First-principles data

GFN1-xTB (tight binding) run on In₃AlN₄ (Cm), under biaxial strain of +1.5% in the (001) plane finished: energy relative to the unstrained cell = 2.710 meV/atom, mean in-plane stress, positive in tension = 1.754 GPa
HSE06@PBE run on W₄S₇Se (P3m1), uniaxially strained by -3% along [112̄0] finished: calculated smallest direct gap = 2.044 eV
WC run on MnCoNi₂ (Pmmm), -4.5% uniaxial deformation along [001], cell otherwise fixed finished: magnetic moment = 0.00 μB per atom
LDA run on CrBr₂ (P1̄), (001) in-plane biaxial strain of +1%, no out-of-plane cell relaxation finished: largest spin moment on one atom = 4.022 μB
PBEsol run on FePtPdNi (Pmmm), under biaxial strain of +1.5% in the (010) plane finished: density of states within about 0.2 eV of the Fermi level = 0.908 states/eV per atom, mean Fermi velocity = 3.165 10⁵ m/s, spin polarisation near the Fermi level = -56.30 %, largest spin moment on one atom = 3.131 μB, energy relative to the unstrained cell = 4.770 meV/atom, mean in-plane stress, positive in tension = 3.822 GPa
HSE06@PBE run on WSeTe, two-dimensional crystal, +1.2% in-plane biaxial strain (remark: doubtful) finished: ionization energy = 5.44 eV
PBE run on TmTiFe₁₀Ni (Imm2) finished: lattice constant a = 4.673 Å, lattice constant b = 8.480 Å, lattice constant c = 8.426 Å
PBEsol run on L12 Pd₃Fe finished: magnetic moment = 1.08 μB per atom; vs lab value: saturation moment per atom = 1.1 μB (magnetic induction)
r2SCAN run on 4H-SiC (P63mc), +2% uniaxial strain along [0001] finished: electron effective mass = 0.34 electron masses; vs lab value: unstrained SiC (4H, P63mc): electron mass = 0.36 m_e (300 K)
LDA run on TaVN₂ (Amm2) finished: density of states within about 0.2 eV of the Fermi level = 0.120 states/eV per atom
PBE run on Sn3Ge3As8 (R3), -1% uniaxial strain along [0001] (remark: without LO-TO splitting) finished: highest zone-center phonon = 244 cm⁻¹
LDA+SOC run on ZrSSe (P6₃mc), in the MoSSe lattice finished: density of states within about 0.2 eV of the Fermi level = 0.808 states/eV per atom